crystal	space group	case	method	remark	result	measured
WAs2Se2	P3m1	-	r²SCAN+rVV10	-	net magnetic moment μ 0.0 μB/atom	-
RuMn4SiB2(112) surface	I4/mcm	-	r2SCAN	-	specific surface energy 2.3 J m⁻²	-
AlZnMgNaTe4	I-4	-	HSE06	-	calculated minimum direct band gap 2.56 eV; calculated band gap including spin-orbit coupling 2.29 eV	-
LaRh2B2	I4/mmm	(001) surface	r2SCAN	-	r2SCAN E_ads(CH4, molecular) -0.13 eV	-
Rb5CuO3	Immm	-	r²SCAN+rVV10	-	formation energy from the elements -1.1 eV per atom	-
Cd26CuSe26Br	F-43m	-	r2SCAN	-	crystallographic density D_x 5.50 g/cm^3; formation energy ΔE_cp relative to the most competing phases 13 meV per atom; energy of cohesion 2.57 eV per atom	-
Mo2Nb3Si3C(21-30) surface	P63/mcm	-	r2SCAN	-	WF 4.6 eV	-
CoRhSi	Pnma	-	r2SCAN	-	B_0 221 GPa	-
orthorhombic PbCsBr3(001) surface	-	-	r²SCAN+rVV10	-	VBM depth below vacuum 6.0 eV	PbCsBr3 (Pnma): ionisation energy 5.8 eV (film)
trirutile-type Al2TeO6	-	-	r²SCAN+rVV10	-	atomic volume 10 Å³ per atom	-
Rh2Ga2Cu3LaO12	Pn-3	neutral missing Cu atom	r2SCAN	-	change in total cell magnetization due to one vacancy 2.97 Bohr magnetons	-
Sn10RhGe4SbO32	Cm	-	HSE06	-	calculated energy band gap 1.6 eV	-
Pt4Pd	R-3m	-	r2SCAN	-	shear modulus G 61 GPa; Young's modulus 169 GPa	-
WCa2TeO8	P2/c	-	DD-RSH-CAM with spin-orbit coupling	-	calculated minimum direct energy gap less the fundamental gap with the dielectric-dependent range-separated hybrid DD-RSH-CAM 0.00 eV	-
BeHgTe2	I-42d	-	HSE06	-	calculated energy band gap 1.9 eV	-
Cr3Si-type SnMo3(110) surface	-	-	r2SCAN	-	WF 4.5 eV	-
FeSm2LiO6	P21/c	-	r²SCAN+U	-	atomic volume 11 Å³ per atom	-
BeCu2SiTe4(010) surface	Pc	-	r2SCAN	-	specific surface energy 0.3 J m⁻²	-
VCr2AlO6	R3	-	r2SCAN	-	shear modulus G 108 GPa; Young's modulus 281 GPa	-
Sr4O5(110) surface	P4/mmm	-	r2SCAN	-	specific surface energy 0.6 J m⁻²	-
Pd4ScP2	P42/mnm	-	r2SCAN	-	atomic volume 15 Å³ per atom	-
Ni3Co6MoTi2	R3m	-	r2SCAN	-	formation energy from the elements -0.1 eV per atom	-
orthorhombic NdCoO3	Pnma	-	HSE06	4f levels left out	calculated energy band gap 2.9 eV	-
Ni31B30	C2/m	-	r2SCAN	-	net magnetic moment μ 0.0 μB/atom	-